{"formula": "CaLa2SnO6", "sg": "P2_1/c, No. 14", "xc": "GGA-PBE", "volume [Å³/atom]": 15}
{"formula": "Sc3NiSi3", "sg": "C2/m", "xc": "r²SCAN", "density [g/cm³]": 3.95, "energy above competing phases [meV/atom]": -3, "cohesive energy [eV/atom]": 5.28, "states at Fermi level [per eV per atom]": 0.47}
{"formula": "SrNiH2O", "sg": "P4/mmm", "xc": "r²SCAN", "formation energy [eV/atom]": -1.2}
{"formula": "NaBeTiCl7", "sg": "C2/m, No. 12", "xc": "r2SCAN+U", "density [g/cm³]": 1.72, "energy above competing phases [meV/atom]": 42}
{"formula": "BaCu2Si2", "sg": "I4/mmm", "xc": "r²SCAN", "volume [Å³/atom]": 19}
{"formula": "Ca(ClO4)2", "sg": "Fddd, No. 70", "case": "compare: mixture", "xc": "GGA-PBEsol", "volume in PBEsol [Å³ per atom]": 12.06, "formation energy in PBEsol [eV per atom]": -0.661, "lab value": "Ca(ClO4)2 (Pbca): formation enthalpy = -725 kJ/mol; Ca(ClO4)2 (Pbca): volume = 13.46 Å³/atom (295 K, diffraction)"}
{"formula": "BeB2S4", "sg": "I-4, No. 82", "case": "start: r²SCAN", "xc": "GW (G0W0 from r2SCAN)", "computed band gap [eV]": 3.8}
{"formula": "Li2VO2(PO4)", "sg": "Pna2_1, No. 33", "xc": "r2SCAN+U", "remark": "the crystal is unstable", "reduction limit against Li [V]": 4.04}